{"compound": "KMnCrF6", "space_group": "F-43m", "method": "PBE", "largest local moment [Bohr magnetons]": 4.11, "μ_0M_s [T]": 0.70}
{"compound": "TlSbF6", "space_group": "Fm-3m", "method": "HSE06", "calculated Eg^dir [eV]": 5.81}
{"compound": "lonsdaleite Ge", "method": "HSE06", "calculated band gap Eg [eV]": 0.42}
{"compound": "Li2PS3", "space_group": "P-31m", "method": "r²SCAN", "formation energy per atom [eV/atom]": -1.02}
{"compound": "KVO(SO4)2", "space_group": "P212121", "method": "r²SCAN", "volume per atom [A^3/atom]": 13.7, "expt.": "volume 13.48 Å³/atom (diffraction)"}
{"compound": "(As4S5)(As4OS5)", "space_group": "Cm", "system": "no spin", "method": "r2SCAN+D4", "mass density [g/cm³]": 3.14}
{"compound": "NaBC5", "space_group": "Pm", "method": "r²SCAN", "mass density [g/cm³]": 2.02}
{"compound": "TlBS2", "space_group": "Cc", "method": "PBE", "net magnetization [μB/atom]": 0.00}
{"compound": "LiCu3HfS4", "space_group": "R3m", "method": "r2SCAN+rVV10", "net magnetization [μB/atom]": 0.00}
{"compound": "Sc2NiB6", "space_group": "Pmma", "method": "PBE", "formation energy per atom [eV/atom]": -0.64}
{"compound": "Ag3Co(CN)6", "space_group": "P-31m", "method": "r²SCAN", "mass density [g/cm³]": 3.14, "decomposition energy (negative if stable) [meV atom⁻¹]": 370, "cohesive energy (E_coh) [eV/atom]": 5.12}
{"compound": "Sr2MgTeO6", "space_group": "C2/m", "method": "r²SCAN", "net magnetization [μB/atom]": 0.00}